Simulation summary

Q: What does PET-MAD-S 1.6 (machine-learned potential) give for CoCu3Al8 [C2] (+1.5% biaxial strain in the (001) plane)?
A: The V/N is 14.3 A^3/atom.

Task: estimate the GGA-PBEsol result for a sheet of Ge.
Answer: lowest ω_opt(Γ) (< 0 if imaginary) -131.2 cm-1

Q: What does r²SCAN give for Al2GaIn3N6 [Cm] (ε_biax = +2.4% in the (001) plane, all other strains zero)?
A: The hole effective mass (harmonic mean over directions) is 0.414 m_e.

Q: What does r²SCAN+D3(BJ) give for KIn2CSb [P4mm] (+3% biaxial strain in the (001) plane)?
A: The calculated energy band gap is 0.00 eV.

Task: estimate the GGA-PBE result for ordered Sn0.5Si0.5O2 [P21] (at a pressure of 1.5 GPa).
Answer: V/N 14.6 A^3/atom

Task: estimate the GGA-PBE result for B2 RhMn.
Answer: V/N 14.0 A^3/atom
In the lab, RhMn (Pm-3m) shows a volume of 14.10 Å³/atom (diffraction).

Q: What does GGA-PBE give for Mn4SiGe3 [R3] (+3% biaxial strain in the (11-20) plane)?
A: The c lattice constant is 8.333 Å, the density is 7.130 g/cm^3, the avg. NN distance r_NN is 2.415 Å, the shortest Ge–neighbor distance in the first coordination shell is 2.403 Å, the maximum first-shell bond length around germanium is 3.018 Å and the strain along the (11-20) plane normal is -2.035 %.

Q: What does mBJ give for zabuyelite (lithium carbonate) [C2/c] (under biaxial strain of +0.8% in the (001) plane)?
A: The calculated smallest direct gap is 7.613 eV.
Experimentally, unstrained Li2CO3 (C2/c) has an optical gap of 7.5 eV (roughly, between 7.1 and 7.6 eV by the onset's assumed shape, at 295 K, by reflection electron energy loss spectroscopy).

Q: What does GGA-PBE give for CdSnAs2 [P3m1] (at 2 GPa)?
A: The average DOS within approximately ±0.2 eV of the Fermi level is 0.184 states/eV per atom and the Fermi velocity averaged over the Fermi surface is 3.264 10⁵ m/s.

Task: estimate the GGA-PBEsol result for BiSb3SeTe5 [Imm2] (under biaxial strain of +0.75% in the (001) plane).
Answer: V/N 30.4 A^3/atom

Task: estimate the GGA-PBE result for AgScO3 [P63cm] (at a pressure of 8 GPa).
Answer: V/N 12.0 A^3/atom

Q: What does PET-OMAD-S+D3(BJ) (machine-learned potential) give for Ga4In2P5As [Cm]?
A: The V/N is 21.6 A^3/atom.

Q: What does GGA-PBEsol give for zirconium silicon sulfide [P4/nmm] (under biaxial strain of -0.8% in the (110) plane)?
A: The lowest ω_opt(Γ) (< 0 if imaginary) is 131.9 cm-1.

Task: estimate the GGA-PBE result for ordered In0.5Al0.5N [Pmn21] (under biaxial strain of -3% in the (001) plane).
Answer: hole effective mass (harmonic mean over directions) 0.434 m_e, elastic strain energy 26.07 meV per atom and mean biaxial stress (tension positive) -10.97 GPa

Task: estimate the GLLB-SC result for B6N5P [R3].
Answer: CBM effective mass 0.43 m_e

Task: estimate the MACE-MPA-0 (machine-learned potential) result for ordered Ga0.5Al0.5P [P-4m2] (under biaxial strain of +1.5% in the (001) plane).
Answer: lowest ω_opt(Γ) (< 0 if imaginary) 88.45 cm-1

Task: estimate the PBE+D3 result for Al2Ga3InN6 [P3m1].
Answer: hole effective mass (harmonic mean over directions) 0.586 m_e

Task: estimate the GGA-PBEsol result for AuIrTi6 [Pm-3] (+1.5% uniaxial strain parallel to [001]).
Answer: V/N 15.7 A^3/atom

Q: What does BLYP give for a free-standing 2D crystal of ordered In0.5Ga0.5Se (isotropic in-plane strain of +1%)?
A: The ionisation energy is 5.57 eV.

Q: What does GGA-PBE give for Al6Zr10O [P-31m]?
A: The V/N is 19.4 A^3/atom.

Task: estimate the GGA-PBE result for Ti2TaWCo8 [R3m] (+2% biaxial strain in the (0001) plane).
Answer: length of lattice vector a 4.795 Å, c lattice constant 22.73 Å, density 10.26 g/cm^3, avg. NN distance r_NN 2.464 Å, shortest Ta–neighbor distance in the first coordination shell 2.747 Å and maximum first-shell bond length around tantalum 2.958 Å

Q: What does PBEsol+D3(BJ) give for a sheet of CaSn3O4 (remark: doubtful)?
A: The electron affinity is 2.69 eV.

Q: What does GGA-PBE give for hexagonal tungsten carbide [P-6m2] (under biaxial strain of +0.5% in the (0001) plane)?
A: The V/N is 10.6 A^3/atom.
When unstrained WC (P-6m2) is measured, the volume is 10.38 Å³/atom (300 K, diffraction).

Task: estimate the MACE-MPA-0+D3(BJ) (machine-learned potential) result for ordered AlIn0.5Ga0.5O3 [R3].
Answer: V/N 9.9 A^3/atom

Task: estimate the GGA-PBEsol result for ordered Zr0.5Ti1.5VN3 [Pmm2] (under biaxial strain of -0.8% in the (001) plane).
Answer: maximum first-shell bond length around nitrogen 2.217 Å and strain along the (001) plane normal 0.605 %

Task: estimate the GGA-PBE result for Ag2CuSn [Pm] (-0.8% uniaxial strain along [010]).
Answer: average DOS within approximately ±0.4 eV of the Fermi level 0.258 states/eV per atom, elastic strain energy 0.171 meV per atom and stress along the uniaxial loading direction (positive for tension) -0.573 GPa

Task: estimate the MACE-MPA-0 (machine-learned potential) result for Ti2HfBa3O9 [Cmmm] (+1% uniaxial strain parallel to [100]).
Answer: V/N 13.8 A^3/atom

Q: What does r²SCAN give for a free-standing 2D crystal of Ga2SSeTe?
A: The calculated energy band gap is 0.00 eV.

Q: What does MACE-MPA-0 (machine-learned potential) give for WCs2I6 [Fm-3m]?
A: The lowest ω_opt(Γ) (< 0 if imaginary) is 15.55 cm-1.

Task: estimate the SevenNet-0 (machine-learned potential) result for niobium phosphide [I41md] (under biaxial strain of +3% in the (110) plane).
Answer: lowest ω_opt(Γ) (< 0 if imaginary) 110.8 cm-1

Task: estimate the MACE-MPA-0 (machine-learned potential) result for SnSi2O6 [C222].
Answer: V/N 16.5 A^3/atom

Task: estimate the GGA-PBEsol result for Ti2CrN3 [Immm].
Answer: average DOS within approximately ±0.4 eV of the Fermi level 0.401 states/eV per atom, spin polarization around the Fermi energy -9.85 %, maximum site-projected spin moment 1.752 μB and energy difference ΔE with respect to the C2/m ordered configuration -9.600 meV per atom